{"formula": "Co₃RuTa₂", "sg": "R3̄m", "xc": "PBEsol", "formation energy [eV per atom]": -0.21}
{"formula": "MnFe4Al3", "sg": "P4/mmm", "xc": "PBEsol", "formation energy [eV per atom]": -0.26}
{"formula": "FMnO₃Sr₂", "sg": "P4/nmm", "xc": "r2SCAN+rVV10", "remark": "not the ground state; doubtful: it includes the strain energy of another functional's geometry", "formation energy [eV per atom]": -3.08}
{"formula": "PdAu3", "sg": "P63/mmc", "xc": "MS0", "remark": "doubtful: it includes the strain energy of another functional's geometry", "formation energy [eV per atom]": -0.05, "experimental value": "PdAu3 (alloy, Fm-3m): formation enthalpy -32 kJ/mol (298 K, direct reaction calorimetry)"}
{"formula": "CoNiSi2", "sg": "Pmc21", "xc": "PBEsol", "formation energy [eV per atom]": -0.63}
{"formula": "AsAu₃Ba₆P₂", "sg": "Immm", "xc": "PET-OMat-S+D3(BJ) (machine-learned potential)", "formation energy [eV per atom]": -0.90}
{"formula": "Bi2TeSeS", "sg": "C2/m", "xc": "SCAN+rVV10", "remark": "doubtful: it includes the strain energy of another functional's geometry", "formation energy [eV per atom]": -0.28}
{"formula": "Pt₅Rh₄Zn", "sg": "P4/mmm", "xc": "WC", "remark": "doubtful: it includes the strain energy of another functional's geometry", "formation energy [eV per atom]": -0.12}
{"formula": "Al₃AsGa₃N₂P₃", "sg": "Cm", "xc": "PBEsol", "formation energy [eV per atom]": -0.46}
{"formula": "Mo₂S₃Se₃Ta", "sg": "Cm", "xc": "r2SCAN+rVV10", "remark": "doubtful: it includes the strain energy of another functional's geometry", "formation energy [eV per atom]": -0.96}
{"formula": "AlPtY₄Zn₂", "sg": "R3̄m", "xc": "LDA", "remark": "doubtful: it includes the strain energy of another functional's geometry", "formation energy [eV per atom]": -0.58}
{"formula": "Cu₂Ga₃InTe₈", "sg": "F222", "xc": "PBEsol", "formation energy [eV per atom]": -0.18}
{"formula": "Au₃BiInSb", "sg": "Amm2", "xc": "rSCAN", "remark": "doubtful: it includes the strain energy of another functional's geometry", "formation energy [eV per atom]": -0.09}
{"formula": "O₆Ta₂Ti", "sg": "Cm", "xc": "BEEF-vdW", "remark": "doubtful: it includes the strain energy of another functional's geometry", "formation energy [eV per atom]": -2.80}
{"formula": "F₆LaNaRb₂", "sg": "I4/m", "xc": "PBEsol", "formation energy [eV per atom]": -3.26}
{"formula": "Al₂B₂GaN₂P₃", "sg": "Imm2", "xc": "r²SCAN", "formation energy [eV per atom]": -0.26}